When SrPtCuZn (R3m) (+0.8% uniaxial strain along [1-100]) is calculated with r2SCAN, the lattice constant a is 4.363 Å, the lattice constant c is 15.75 Å, the density is 7.943 g/cm³, the mean distance to the nearest neighbour is 2.638 Å, the shortest distance from Sr to its first shell of neighbours is 2.953 Å and the longest distance from Sr to its first shell of neighbours is 3.727 Å.

We ran r2SCAN on ZrRhCuSi2 (I-4m2) and found that its lattice constant a is 3.774 Å, its lattice constant c is 10.33 Å, its density is 7.082 g/cm³ and its mean distance to the nearest neighbour is 2.451 Å.

We ran PBEsol on ordered Mg0.5Zn0.5O (R3m) (-1.5% equibiaxial strain in (0001)) and found that its lattice constant a is 3.180 Å, its lattice constant c is 31.85 Å, its density is 4.346 g/cm³, its mean distance to the nearest neighbour is 1.959 Å, its shortest distance from Zn to its first shell of neighbours is 1.961 Å and its longest distance from Zn to its first shell of neighbours is 1.969 Å.

We ran PBEsol on Cu2SbTe (Amm2) and found that its lattice constant a is 4.342 Å, its lattice constant b is 5.134 Å, its lattice constant c is 7.279 Å, its density is 7.706 g/cm³ and its mean distance to the nearest neighbour is 2.552 Å.

When Rb2LiIrI6 (P-3m1) is calculated with HSE06, the lattice constant a is 8.061 Å, the lattice constant c is 7.159 Å, the density is 4.664 g/cm³, the mean distance to the nearest neighbour is 2.937 Å, the shortest distance from Rb to its first shell of neighbours is 3.812 Å and the longest distance from Rb to its first shell of neighbours is 4.042 Å.

When MgTa2O6 (P42/mnm) (+0.8% strain applied along the [110] axis) is calculated with HSE06, the lattice constant a is 4.743 Å, the lattice constant c is 9.163 Å, the density is 7.770 g/cm³, the mean distance to the nearest neighbour is 1.987 Å, the shortest distance from Mg to its first shell of neighbours is 2.083 Å and the longest distance from Mg to its first shell of neighbours is 2.120 Å. Experimentally, unstrained MgTa2O6 (tetragonal, FeTa2O6 type, P42/mnm) has a = 4.71, c = 9.2 Å.

When ordered In0.4Al0.6As (I-4m2) (under 1 GPa pressure) is calculated with HSE06, the lattice constant a is 4.112 Å, the lattice constant c is 29.14 Å, the density is 4.618 g/cm³, the mean distance to the nearest neighbour is 2.492 Å, the shortest distance from As to its first shell of neighbours is 2.462 Å and the longest distance from As to its first shell of neighbours is 2.606 Å.

We ran PBEsol on NaO (Cmce) and found that its lattice constant a is 6.005 Å, its lattice constant b is 6.148 Å, its lattice constant c is 5.594 Å, its density is 2.508 g/cm³ and its mean distance to the nearest neighbour is 1.924 Å. Measurements on NaO (hexagonal, P-62m) find a density of 2.55 g/cm³.

We ran r2SCAN on Mo3Ir (Pm-3n) and found that its lattice constant a is 4.974 Å, its density is 12.96 g/cm³ and its mean distance to the nearest neighbour is 2.560 Å. Experiment gives it a = 4.972 Å (Cr3Si type).

When NaTaN2 (R-3m) (under 5 GPa pressure) is calculated with r2SCAN, the lattice constant a is 3.102 Å, the lattice constant c is 16.56 Å, the density is 8.375 g/cm³, the mean distance to the nearest neighbour is 2.185 Å, the shortest distance from Ta to its first shell of neighbours is 2.098 Å and the longest distance from Ta to its first shell of neighbours is 2.098 Å. In experiments on NaTaN2 (R-3m) at ambient pressure, a = 3.139, c = 16.925 Å.

We ran r2SCAN on Zn2AlNO2 (Cmc21) and found that its lattice constant a is 9.462 Å, its lattice constant b is 5.530 Å, its lattice constant c is 5.169 Å, its density is 5.003 g/cm³ and its mean distance to the nearest neighbour is 1.863 Å.

We ran HSE06 on KAgSe (P63/mmc) and found that its lattice constant a is 4.548 Å, its lattice constant c is 9.379 Å, its density is 4.467 g/cm³ and its mean distance to the nearest neighbour is 2.924 Å. Experimentally, KAgSe (PbFCl type, P4/nmm) has a density of 4.84 g/cm³ (X-ray density, X-ray diffraction).

We ran r2SCAN on K2SrSnS4 (I-42m) and found that its lattice constant a is 7.700 Å, its lattice constant c is 7.315 Å, its density is 3.161 g/cm³, its mean distance to the nearest neighbour is 2.676 Å, its shortest distance from K to its first shell of neighbours is 3.179 Å and its longest distance from K to its first shell of neighbours is 3.850 Å.

When ordered AlP0.5Sb0.5 (R3m) (under 2 GPa pressure) is calculated with r2SCAN, the lattice constant a is 4.074 Å, the lattice constant c is 20.10 Å, the density is 3.564 g/cm³, the mean distance to the nearest neighbour is 2.431 Å, the shortest distance from Sb to its first shell of neighbours is 2.572 Å and the longest distance from Sb to its first shell of neighbours is 2.637 Å.

We ran r2SCAN on Ba2WAlO6 (Fm-3m) and found that its lattice constant a is 7.927 Å, its density is 7.754 g/cm³, its mean distance to the nearest neighbour is 2.138 Å and its mean distance from Ba to its 12 nearest neighbours is 2.803 Å.

We ran r2SCAN on SrSbAsO6 (P312) and found that its lattice constant a is 5.088 Å, its lattice constant c is 5.420 Å, its density is 5.196 g/cm³ and its mean distance to the nearest neighbour is 1.940 Å.

When CsBe4P3 (P4/mmm) is calculated with PBEsol, the lattice constant a is 3.647 Å, the lattice constant c is 9.928 Å, the density is 3.293 g/cm³ and the mean distance to the nearest neighbour is 2.347 Å.

When Li2TaNbO6 (Amm2) (-0.5% equibiaxial strain in (001)) is calculated with r2SCAN, the lattice constant a is 5.617 Å, the lattice constant b is 6.529 Å, the lattice constant c is 7.590 Å, the density is 4.578 g/cm³, the mean distance to the nearest neighbour is 1.895 Å and the shortest distance from Ta to its first shell of neighbours is 1.785 Å.

We ran r2SCAN on Ag2ZnGeTe4 (I-4) and found that its lattice constant a is 6.355 Å, its lattice constant c is 12.10 Å, its density is 5.874 g/cm³, its mean distance to the nearest neighbour is 2.667 Å, its shortest distance from Zn to its first shell of neighbours is 2.645 Å and its longest distance from Zn to its first shell of neighbours is 2.645 Å.

We ran r2SCAN on NbMo2 (Fmmm) and found that its lattice constant a is 3.193 Å, its lattice constant b is 4.550 Å, its lattice constant c is 13.50 Å, its density is 9.646 g/cm³ and its mean distance to the nearest neighbour is 2.721 Å.

When ScLaPt2Al2 (P-3m1) is calculated with r2SCAN, the lattice constant a is 4.452 Å, the lattice constant c is 7.090 Å, the density is 8.570 g/cm³, the mean distance to the nearest neighbour is 2.753 Å, the shortest distance from La to its first shell of neighbours is 3.338 Å and the longest distance from La to its first shell of neighbours is 3.545 Å.

When CsNaCdO2 (C2/m) is calculated with HSE06, the lattice constant a is 12.56 Å, the lattice constant b is 3.844 Å, the lattice constant c is 9.306 Å, the density is 5.215 g/cm³, the mean distance to the nearest neighbour is 2.401 Å and the β of the conventional cell is 121.7 °.

When NaCN (Pnma) is calculated with HSE06 (remark: doubtful: two programs disagree under PBEsol), the lattice constant a is 9.807 Å and the lattice constant c is 7.583 Å.

When In (Pm-3n) is calculated with r2SCAN, the lattice constant a is 6.003 Å, the density is 7.049 g/cm³ and the mean distance to the nearest neighbour is 3.090 Å. As measured, In (distorted fcc, I4/mmm) has a density of 7.3 g/cm³.

When RbPbSbCl6 (P312) (under 0.5 GPa pressure) is calculated with r2SCAN, the lattice constant a is 7.265 Å, the lattice constant c is 6.731 Å, the density is 3.385 g/cm³, the mean distance to the nearest neighbour is 2.758 Å, the shortest distance from Sb to its first shell of neighbours is 2.668 Å and the longest distance from Sb to its first shell of neighbours is 2.668 Å.

We ran r2SCAN on KSrHgSb (F-43m) and found that its lattice constant a is 8.103 Å, its density is 5.606 g/cm³ and its mean distance to the nearest neighbour is 3.509 Å.

We ran r2SCAN on V3W5 (Im-3m) and found that its lattice constant a is 6.191 Å, its density is 15.01 g/cm³, its mean distance to the nearest neighbour is 2.681 Å, its shortest distance from W to its first shell of neighbours is 2.681 Å and its longest distance from W to its first shell of neighbours is 2.681 Å.

When tetragonal SrC2 (-1.5% equibiaxial strain in (001)) is calculated with HSE06, the lattice constant a is 4.049 Å, the lattice constant c is 6.813 Å, the density is 3.319 g/cm³, the mean distance to the nearest neighbour is 1.761 Å, the shortest distance from C to its first shell of neighbours is 1.251 Å and the longest distance from C to its first shell of neighbours is 1.251 Å. In experiments on unstrained SrC2 (I4/mmm), a = 4.11 Å and the density is 3.19 g/cm³ (pycnometry).

When In3P2As (C222) is calculated with r2SCAN, the lattice constant a is 5.973 Å, the lattice constant b is 17.91 Å, the lattice constant c is 5.974 Å, the density is 5.001 g/cm³ and the mean distance to the nearest neighbour is 2.575 Å.

When PdAuNiSn2 (P3m1) is calculated with r2SCAN, the lattice constant a is 4.390 Å, the lattice constant c is 5.494 Å, the density is 10.85 g/cm³, the mean distance to the nearest neighbour is 2.654 Å, the shortest distance from Au to its first shell of neighbours is 2.663 Å and the longest distance from Au to its first shell of neighbours is 3.262 Å.

We ran HSE06 on SnSi3Ge6 (Cm) (at 2 GPa) and found that its lattice constant a is 20.73 Å, its lattice constant b is 3.991 Å, its lattice constant c is 5.650 Å, its density is 4.714 g/cm³, its mean distance to the nearest neighbour is 2.401 Å and its shortest distance from Si to its first shell of neighbours is 2.379 Å.

When ordered MgSe0.5Te0.5 (I-42d) (-1.2% equibiaxial strain in (001)) is calculated with r2SCAN, the lattice constant a is 6.136 Å, the lattice constant c is 12.56 Å, the density is 3.584 g/cm³, the mean distance to the nearest neighbour is 2.634 Å, the shortest distance from Se to its first shell of neighbours is 2.585 Å and the longest distance from Se to its first shell of neighbours is 2.585 Å.